Computed values

Within HISS, Cr<sub>2</sub>Ir<sub>3</sub>B<sub>5</sub> (chromium iridium boride) (space group No. 44) is found to have a density of states N(E) averaged over approximately E<sub>F</sub> ± 0.4 eV of 0.321 states/eV per atom. Within optPBE-vdW, a substitutional sulfur impurity at the selenium site (site 4 of 4) in Re1 Se8 W3 (space group Imm2, #44) (1/16 substitution) is found to have a density of states N(E) averaged over approximately E<sub>F</sub> ± 0.4 eV of 0.189 states/eV per atom. When GeCu2O4 (I41/amd) is measured, the ordered moment is 0.89 μB (for Cu, 2 K, neutron powder diffraction). Within LDA+U, spinel GeCu2O4 (space group I41/amd) (remark: doubtful: the run may have ended in a false, metastable or unconverged electronic or spin state) is found to have a maximum site-projected spin moment of 0.000 Bohr magnetons. A (001)-oriented surface of MgZnS<sub>2</sub> (magnesium zinc sulfide) (space group No. 62) (film thickness 6.9 Å) was studied in r²SCAN, where its E<sub>vac</sub> − E<sub>CBM</sub> equals 3.03 eV. A (311)-oriented surface of L12 AuCu<sub>3</sub> (film thickness 6.7 Å) was studied in GGA-PBEsol, where its density of states N(E) averaged over approximately E<sub>F</sub> ± 0.2 eV equals 0.287 states/eV per atom. Within r²SCAN, a neutral H interstitial in vacancy-ordered double perovskite Rb2HfCl6 (space group Fm-3m) (36-atom cell) is found to have a total spin magnetic moment of the cell of 1 Bohr magnetons and a maximum site-projected spin moment of 0.264 Bohr magnetons. A gallium dopant on a tantalum site (Ga<sub>Ta</sub>) in alpha-Ta<sub>2</sub>C (space group No. 164) (16.7% Ga-doped) was studied in r2SCAN+SOC, where its density of states N(E) averaged over approximately E<sub>F</sub> ± 0.4 eV equals 0.344 states/eV per atom. Within HSE06, the neutral oxygen vacancy (V<sub>O</sub>) (next to 1 Ge and 2 Sn) in HfSn<sub>2</sub>GeO<sub>8</sub> (space group No. 115) (relative to the pure elements, supercell of 24 atoms) is found to have an energy of formation of 4.18 eV. Within HISS, a neutral copper antisite on the aluminum site (Cu<sub>Al</sub>) (site 5 of 6) in Pt<sub>3</sub>CuAl<sub>6</sub> intermetallic (space group No. 156) (supercell of 40 atoms) is found to have a density of states N(E) averaged over approximately E<sub>F</sub> ± 0.4 eV of 0.156 states/eV per atom. Within EAM (force field), TaCo<sub>2</sub>Ni intermetallic (space group No. 119) is found to have a V/N of 12.2 Å³ per atom. Within HSE06, the (100) surface of CsLiMgS2 (space group I-4m2) (4.2 Å film) is found to have an average nearest-neighbor distance of 2.554 Å, a slab thickness between the outermost nuclei of 4.370 Å and a minimum distance between any two atoms of 2.328 Å. A (100)-oriented surface of Pr<sub>2</sub>O<sub>2</sub>Te (space group No. 139) (film thickness 4.0 Å) was studied in r²SCAN, where its net magnetization equals 0.80 μB/atom.